- Mo5CoRh6 (No. 71): r2SCAN volume 14.2 Å^3/atom
- Cu9Se8 (No. 160): r2SCAN volume 19.5 Å^3/atom
- ScAlV2O6 (No. 1): r2SCAN+U volume 10.1 Å^3/atom
- La2AgAl2 (No. 12): r2SCAN volume 25.2 Å^3/atom
- Tl2TaBr2Cl4 (No. 12): r2SCAN+rVV10 volume 27.9 Å^3/atom
- Al2Am2SiO7 (No. 4): r2SCAN volume 13.6 Å^3/atom
- ScMg2Rh (I4/mmm): r2SCAN volume 19.3 Å^3/atom
- C12H16AgBF4N4O2 (No. 81): r2SCAN+rVV10 volume 10.1 Å^3/atom [measured: volume 11.48 Å³/atom (293 K, diffraction)]
- LiAgI2 (No. 156): r2SCAN+rVV10 volume 33.4 Å^3/atom
- RbK2Sn2Br7 (Imm2): r2SCAN+rVV10 volume 36.8 Å^3/atom
- CoInGa2O6 (No. 15): r2SCAN+U volume 11.5 Å^3/atom
- RbHg3F9 (No. 191): r2SCAN volume 19.1 Å^3/atom
- Y4PtAuSe2 (No. 10): r2SCAN+rVV10 volume 24.5 Å^3/atom
- Cs3TbTm2Se6 (C2/m): r2SCAN+rVV10 volume 31.3 Å^3/atom
- CsBeAuS2 (No. 67): r2SCAN+rVV10 volume 23.6 Å^3/atom
- GdNi3Al9 (No. 155): r2SCAN volume 16.0 Å^3/atom [measured: volume 16.26 Å³/atom (diffraction)]
- NiSb2O6 (No. 150): r2SCAN+U volume 10.8 Å^3/atom
- Rb3Tm2BiTe6 (C2/m): r2SCAN+rVV10 volume 36.7 Å^3/atom
- Sr2AgSbO6 (No. 14): r2SCAN volume 14.2 Å^3/atom
- Hg2CrTa2Se6 (No. 12): r2SCAN+rVV10 volume 25.6 Å^3/atom
- PaU4O10 (I4/m): r2SCAN+U volume 13.7 Å^3/atom
- Ca3MgIn2 (No. 65): r2SCAN volume 29.0 Å^3/atom
- CaMn4Ga8 (I4/mmm): r2SCAN volume 16.2 Å^3/atom
- Ni2Pt6B (No. 225): r2SCAN volume 14.1 Å^3/atom
- WCr8 (I4/mmm): r2SCAN volume 13.2 Å^3/atom
- CsK2HgCl5 (No. 71): r2SCAN+rVV10 volume 31.4 Å^3/atom
- RbC2N7O6 (P-1): r2SCAN volume 13.6 Å^3/atom [measured: volume 13.24 Å³/atom (100 K, diffraction)]
- HfGeS (No. 139): r2SCAN volume 17.4 Å^3/atom [measured: HfGeS (P4/nmm): volume 17.25 Å³/atom (diffraction)]
- Ba3P2O (Pbam): r2SCAN+rVV10 volume 26.6 Å^3/atom
- C14H10CuI2O5 (No. 2): r2SCAN+rVV10 volume 12.2 Å^3/atom
- Sr8Sb5I (No. 82): r2SCAN+rVV10 volume 35.6 Å^3/atom
- Ga2Se3 (P6122): r2SCAN+rVV10 volume 24.8 Å^3/atom [measured: Ga2Se3 (Cc): volume 24.56 Å³/atom (diffraction)]